| formula | space group | case | measured | theory | remark | result |
|---|---|---|---|---|---|---|
| RuPdSi2 | Pmn21 | - | - | PET-OMat-S (machine-learned potential) | - | bulk modulus B 185 GPa |
| triclinic Ba2LaRuO6 | P-1 | - | ordered moment 1.96 μB (powder, for Ru, neutron diffraction) | mBJ | - | max. atomic spin moment m_s 2.123 μB |
| tetragonal InGa2P2Sb | I-4m2 | at the lattice parameters of InGa2As2Sb | - | HSE | - | calculated band gap E_g 0.59 eV |
| trigonal Zn3S2Se | P3m1 | under 3 GPa pressure | - | GGA-PBE | - | m_h* (harmonic average over directions) 0.336 m₀ |
| tetragonal CeLi2P2 | P4/nmm | at the lattice parameters of CeRh2P2 | - | GGA-PBEsol | - | magnetic moment 0.16 μB per atom |
| tetragonal Cu2FeGeS4 | I-42m | [001] axis strained uniaxially by +0.8% | - | GGA-PBE | not the ground state | average transverse strain -0.279 % |
| trigonal AlGaN2 | P3m1 | - | - | MACE-MPA-0 (machine-learned potential) | - | elastic stiffness coefficient c44 90.01 GPa; Hill-averaged Poisson ratio 0.242; calculated Vickers hardness (empirical relation) 15.92 GPa; speed of sound (longitudinal, polycrystalline) 8.183 km/s; S-wave velocity of the polycrystalline material 4.776 km/s; Θ_D (elastic) 704.9 K |
| tetragonal RuCoPtRh | P4mm | - | - | SevenNet-0 (machine-learned potential) | - | enthalpy of formation 0.07 eV atom⁻¹ |
| monoclinic LiAuI4 | P21/c | ε_biax = +1.5% in the (001) plane, all other strains zero | - | LAK | - | conduction-band effective mass 0.83 m₀ |
| rhombohedral Al4C3 | R-3m | - | band gap 2.3 eV (single crystal, optical absorption) | RPBE | - | calculated band gap E_g 1.32 eV |
| Mg2Pt | P6222 | - | - | SevenNet-l3i5 (machine-learned potential) | - | bulk modulus B 77 GPa |
| orthorhombic W2MoN3 | Amm2 | biaxially strained by +1.5% in the (010) plane | - | GGA-PBE | - | electronic DOS in a window of about ±0.2 eV centered on the Fermi energy 0.563 states/eV per atom; average in-plane stress (tensile positive) 10.67 GPa |
| Ru3Ir2Co | C2/m | - | - | DFT-LDA | - | magnetic moment 0.00 μB per atom |
| full-Heusler MnCo2Si | - | - | a = 5.654 Å (L2_1 Heusler) | GGA-PBEsol | - | crystal density 7.694 g/cc; ⟨d_NN⟩ 2.415 angstrom; a 5.577 angstrom; Si-site bond length averaged over the 8 nearest neighbours 2.415 angstrom |
| trigonal V8Al2C3N3 | P3m1 | - | - | PET-OMat-S (machine-learned potential) | - | lowest zone-centre optic mode frequency (negative when imaginary) 67.21 cm⁻¹ |
| wurtzite ZnO | P63mc | -1.5% uniaxial strain along [11-20] | unstrained ZnO (wurtzite, P63mc): band gap 3.2 eV | PBE+D3 | - | calculated band gap E_g 0.92 eV |
| cubic Rb2KAsF6 | Fm-3m | - | - | AM05 | - | calculated band gap E_g 4.57 eV |
| triclinic NaLiY2S4 | P-1 | P-1 ordering | - | MACE-MPA-0+D3(BJ) (machine-learned potential) | - | S-wave velocity of the polycrystalline material 3.204 km/s; Θ_D (elastic) 385.4 K |
| Ge2Si3C3Sn2 | P3m1 | +0.5% biaxial strain in the (0001) plane | - | DFT-LDA | - | electronic DOS in a window of about ±0.2 eV centered on the Fermi energy 0.162 states/eV per atom |
| trigonal Hf3Mo2CrN6 | P3m1 | - | - | GGA-PBEsol | not the ground state | a 2.956 angstrom; cell length c 16.72 angstrom; crystal density 11.33 g/cc; ⟨d_NN⟩ 2.180 angstrom |
| Ge2As2Te5 | P3m1 | - | - | revTPSS | doubtful: it includes the strain energy of another functional's geometry | enthalpy of formation -0.01 eV atom⁻¹ |
| rhombohedral GaAlP2 | R3m | - | - | PBE+D3(BJ) | - | mean atomic volume 20.3 A^3/atom |
| trigonal Li3Cu5 | P3m1 | - | - | PET-OMat-S (machine-learned potential) | - | elastic stiffness coefficient c44 16.48 GPa |
| orthorhombic InSb | Pmmn | - | InSb (zincblende, F-43m): bulk modulus 47 GPa | CHGNet 0.3.0 (machine-learned potential) | doubtful: the cell is unstable against strain in DFT | bulk modulus B 32 GPa |
| 2H-GaAs | - | - | GaAs (F-43m): volume 22.59 Å³/atom (diffraction) | r2SCAN+D3(BJ) | - | mean atomic volume 22.6 A^3/atom |
| orthorhombic Ga3AlAs4 | Amm2 | - | - | GFN1-xTB (tight binding) | without LO-TO splitting | maximum zone-center phonon frequency (no LO-TO splitting) 317 cm⁻¹ |
| Sn2HfTiO6 | I4mm | at 4 GPa | - | GGA-PBEsol | - | relative volume change -3.153 % |
| orthorhombic GeWO5 | Amm2 | - | - | GGA-PBEsol | - | mean atomic volume 12.4 A^3/atom |
| Hg2Cd2SeSTe2 | Pmm2 | +0.5% biaxial strain in the (001) plane | - | PET-OMat-S+D3(BJ) (machine-learned potential) | - | mean atomic volume 31.1 A^3/atom |
| cubic Ge | Ia-3 | - | Ge (Fd-3m): longitudinal speed of sound 5400 m/s, transverse speed of sound 3.26 km/s; Ge (diamond, Fd-3m): Debye temperature 374 K (300 K) | GFN1-xTB (tight binding) | - | speed of sound (longitudinal, polycrystalline) 4.494 km/s; S-wave velocity of the polycrystalline material 2.510 km/s; Θ_D (elastic) 294.4 K |
| Cs2ClBr | P4/mmm | +3% biaxial strain in the (001) plane | - | MACE-MPA-0 (machine-learned potential) | - | strain energy per atom 7.252 meV/atom; average in-plane stress (tensile positive) 0.924 GPa |
| Ge3N4 | I-43d | - | - | optB86b-vdW | - | calculated band gap E_g 1.95 eV |